First-principles data

formula, space group, case, method, remark, highest optical phonon frequency at Γ [cm⁻¹], experimental value
NiCu6, Fmmm, -, PBEsol, without LO-TO splitting, 278, -
TaCu2Al, "P63/mmc, No. 194", -, PET-OMat-S (machine-learned potential), without LO-TO splitting, 342, -
SrBi2HfO6, R3, -, MACE-MPA-0+D3(BJ) (machine-learned potential), without LO-TO splitting, 600, -
C8H8Br4, "P21/c, No. 14", at 1.5 GPa, PET-OMat-S+D3(BJ) (machine-learned potential), without LO-TO splitting, 3057, -
ordered PbHf0.5Ti0.5O3, "P4/mmm, No. 123", -, MACE-MPA-0 (machine-learned potential), without LO-TO splitting, 718, -
Sc6ZrTiO2, Cm, -, PBEsol, without LO-TO splitting, 481, -
Sc4ZrZn5, P4/mmm, -, PBEsol, without LO-TO splitting, 218, -
SnI3Br, Pmn21, -, PET-MAD-S 1.6+D3(BJ) (machine-learned potential), without LO-TO splitting, 257, -
V2FePt9, "P4/mmm, No. 123", -, PET-OMat-S (machine-learned potential), without LO-TO splitting, 216, -
FeHf2Si2, Immm, -, SevenNet-0 (machine-learned potential), without LO-TO splitting, 412, -
NiFeCo6, "Cmmm, No. 65", -, PET-OMat-S (machine-learned potential), without LO-TO splitting, 274, -
Zr4CrC2N3, I4mm, -, MACE-MPA-0 (machine-learned potential), not the ground state; without LO-TO splitting, 694, -
Ca3Mg2Cu2As4, "P-3m1, No. 164", -, SevenNet-l3i5 (machine-learned potential), without LO-TO splitting, 259, -
InSbSe2, "R-3m, No. 166", -, PBEsol, without LO-TO splitting, 143, -
MgInCl5, "Immm, No. 71", -, PBEsol, without LO-TO splitting, 502, -
Ti2WAl2, P4/mbm, -, PET-MAD-S 1.6 (machine-learned potential), without LO-TO splitting, 505, -
SnC, P63mc, -, PBEsol, without LO-TO splitting, 646, -
FeNi9Li2, "P4/mmm, No. 123", -, PET-OMat-S (machine-learned potential), without LO-TO splitting, 475, -
La3Ru2Pb3, "C2/m, No. 12", -, PBEsol, without LO-TO splitting, 197, -
Mg3CdN2O, P4/mmm, -, HSE06, without LO-TO splitting, 667, -
In2BiS, P4/mmm, -, PBEsol, without LO-TO splitting, 162, -
LiMgAsO4, I-4, -, SevenNet-0 (machine-learned potential), without LO-TO splitting, 782, -
Ga2Au2Sn, "P3m1, No. 156", -, PET-MAD-S 1.6 (machine-learned potential), without LO-TO splitting, 169, -
Lu4FeZn3, "P4/mmm, No. 123", -, PET-OMat-S (machine-learned potential), without LO-TO splitting, 166, -
Sr2ZrNi3Sb4, "P-4m2, No. 115", -, r2SCAN, without LO-TO splitting, 223, -
lithium zinc arsenide, "P63mc, No. 186", -, PBEsol, without LO-TO splitting, 311, -
EuIr2Sb2, "I4/mmm, No. 139", -, SevenNet-l3i5 (machine-learned potential), without LO-TO splitting, 192, -
Al7N5P2, "R3m, No. 160", -, PET-OMat-S (machine-learned potential), without LO-TO splitting, 774, -
CO2, R-3c, at 3 GPa, rVV10, without LO-TO splitting, 2330, "CO2 (alpha-CO2 (cubic), Pa-3): highest zone-centre phonon = 2344 cm⁻¹ (film, 65 K, infrared transmission spectroscopy)"
LaCoZn6, P4/mmm, -, PBEsol, not the ground state; without LO-TO splitting, 239, -
lithium metaarsenite, "P4/nmm, No. 129", -, MACE-MPA-0+D3(BJ) (machine-learned potential), without LO-TO splitting, 840, -
NiCu7, "I4/mmm, No. 139", -, MACE-MPA-0 (machine-learned potential), without LO-TO splitting, 239, -